LDA run on B20 RuGe in P2_13 finished: speed of sound (longitudinal, polycrystalline) = 5.577 km s⁻¹, aggregate shear-wave velocity V_S = 2.911 km s⁻¹, Debye temperature derived from elastic moduli = 403.8 K
PET-MAD-S 1.6 (machine-learned potential) run on L12 Pt3Ga, keeping the Pt3Al lattice finished: speed of sound (longitudinal, polycrystalline) = 4.171 km s⁻¹, aggregate shear-wave velocity V_S = 1.964 km s⁻¹, Debye temperature derived from elastic moduli = 268.1 K
LDA run on BaSnO3 in Pm-3m, on the lattice of BaPbO3 finished: speed of sound (longitudinal, polycrystalline) = 5.386 km s⁻¹, aggregate shear-wave velocity V_S = 3.382 km s⁻¹, Debye temperature derived from elastic moduli = 445.9 K; vs experimental value: BaSnO3 (cubic, Pm-3m): transverse speed of sound 3333 m/s (single crystal, 298 K, flux-grown); unstrained BaSnO3 (cubic perovskite, Pm-3m): longitudinal speed of sound 6150 m/s; unstrained BaSnO3 (cubic, Pm-3m): Debye temperature 497 K (single crystal, calorimetric)
EAM (force field) run on cubic Mo3Pd in Pm-3m finished: speed of sound (longitudinal, polycrystalline) = 4.588 km s⁻¹, aggregate shear-wave velocity V_S = 2.045 km s⁻¹, Debye temperature derived from elastic moduli = 266.6 K
LDA run on hexagonal ordered Si0.5Ge0.5 in P6_3/mmc finished: speed of sound (longitudinal, polycrystalline) = 5.122 km s⁻¹, aggregate shear-wave velocity V_S = 2.571 km s⁻¹, Debye temperature derived from elastic moduli = 332.4 K
MACE-MPA-0 (machine-learned potential) run on cubic SrEu3O4 in Pm-3m finished: speed of sound (longitudinal, polycrystalline) = 4.721 km s⁻¹, aggregate shear-wave velocity V_S = 2.817 km s⁻¹, Debye temperature derived from elastic moduli = 362.6 K
MACE-MPA-0 (machine-learned potential) run on cubic CdSc2O4 in Fd-3m finished: speed of sound (longitudinal, polycrystalline) = 6.484 km s⁻¹, aggregate shear-wave velocity V_S = 3.258 km s⁻¹, Debye temperature derived from elastic moduli = 459.1 K
PBEsol run on cubic ordered Mg0.75Zn0.25S in Pm-3m finished: speed of sound (longitudinal, polycrystalline) = 6.904 km s⁻¹, aggregate shear-wave velocity V_S = 4.075 km s⁻¹, Debye temperature derived from elastic moduli = 522.9 K
MACE-MPA-0 (machine-learned potential) run on cubic ordered CaTe0.75Se0.25 in Pm-3m finished: speed of sound (longitudinal, polycrystalline) = 4.230 km s⁻¹, aggregate shear-wave velocity V_S = 2.544 km s⁻¹, Debye temperature derived from elastic moduli = 265.8 K
PBEsol run on rock-salt SnTe finished: speed of sound (longitudinal, polycrystalline) = 3.673 km s⁻¹, aggregate shear-wave velocity V_S = 2.171 km s⁻¹, Debye temperature derived from elastic moduli = 227.7 K; vs experimental value: longitudinal speed of sound 3250 m/s (ultrasonic pulse echo), transverse speed of sound 1750 m/s, or 1.75 km/s (ultrasonic pulse echo), Debye temperature 184 K (from elastic constants, ultrasonic pulse echo)
PET-MAD-S 1.6 (machine-learned potential) run on cubic TiN in Fm-3m, keeping the HfN lattice finished: speed of sound (longitudinal, polycrystalline) = 7.360 km s⁻¹, aggregate shear-wave velocity V_S = 4.632 km s⁻¹, Debye temperature derived from elastic moduli = 670.1 K; vs experimental value: unstrained TiN (B1, Fm-3m): Debye temperature 636 K (calorimetric, computed per mole of metal atoms only, low-temperature specific heat)
PET-OMat-S (machine-learned potential) run on Ni2ZnSi in Fm-3m, on the lattice of Ni2ZnGe finished: speed of sound (longitudinal, polycrystalline) = 4.747 km s⁻¹, aggregate shear-wave velocity V_S = 1.977 km s⁻¹, Debye temperature derived from elastic moduli = 288.8 K
PET-MAD-S 1.6 (machine-learned potential) run on CsCl-type MgAg finished: speed of sound (longitudinal, polycrystalline) = 4.117 km s⁻¹, aggregate shear-wave velocity V_S = 2.168 km s⁻¹, Debye temperature derived from elastic moduli = 275.6 K
Tersoff (force field) run on diamond-cubic Ge, external pressure of 1.5 GPa finished: speed of sound (longitudinal, polycrystalline) = 5.449 km s⁻¹, aggregate shear-wave velocity V_S = 3.304 km s⁻¹, Debye temperature derived from elastic moduli = 386.8 K; vs experimental value: Ge (Fd-3m) at ambient pressure: longitudinal speed of sound 5400 m/s (low frequency), transverse speed of sound 3.1 km/s (293 K), Debye temperature 374 K (compiled low-temperature limit)
PET-OMat-S (machine-learned potential) run on Hg2CuTi-type Ti2CoSi finished: speed of sound (longitudinal, polycrystalline) = 6.212 km s⁻¹, aggregate shear-wave velocity V_S = 2.855 km s⁻¹, Debye temperature derived from elastic moduli = 401.0 K
r²SCAN run on cubic HfZn in Pm-3m finished: speed of sound (longitudinal, polycrystalline) = 4.151 km s⁻¹, aggregate shear-wave velocity V_S = 2.163 km s⁻¹, Debye temperature derived from elastic moduli = 276.6 K